First-principles data

CaAuSn in Imm2 by r2SCAN => net magnetic moment 0.0 μB per atom
MnBO3 in C2/c by HSE06 => highest vibration at Γ, without the longitudinal shift, in HSE06 1301 cm⁻¹, strength of the strongest infrared line in HSE06 1761 km/mol per formula unit, strength per volume of all the infrared lines in HSE06 110.21 km/mol per Å³, share of the strongest infrared line in the strength of all, in HSE06 35 %, frequency of the strongest infrared line in HSE06 1218 cm⁻¹
BiAl(BO3)2 in C2 by Boltzmann equation in r2SCAN => share of the lattice thermal conductivity that is tunnelling between modes at 300 K by the Boltzmann equation in r2SCAN 12.00 %, ratio of the best direction's lattice thermal conductivity to the worst's at 300 K by the Boltzmann equation in r2SCAN 3.17, lattice thermal conductivity in its worst direction at 300 K by the Boltzmann equation in r2SCAN 1.23 W/(m K), mean width of the phonons, as a share of their frequency, in r2SCAN at 300 K 5.0 %, mean lattice thermal conductivity at 300 K by the Boltzmann equation in r2SCAN 2.12 W/(m K)
LiBa2Rh in R3m by r2SCAN with spin-orbit coupling => mean spin splitting at the Fermi level in r2SCAN 26 meV
HoNi3Be2 in P6/mmm by r2SCAN => volume 12 Å³ per atom
cobalt monotelluride (CoTe) in P6_3/mmc, NM calculation by r2SCAN => volume 17 Å³ per atom
cubic dysprosium sesquioxide by PBE0 => volume 15 Å³ per atom [lab value: volume = 15.01 Å³/atom (diffraction)]
ordered Ba2GeTe2.5Se1.5 in P1 by r2SCAN+rVV10 => net magnetic moment 0.0 μB per atom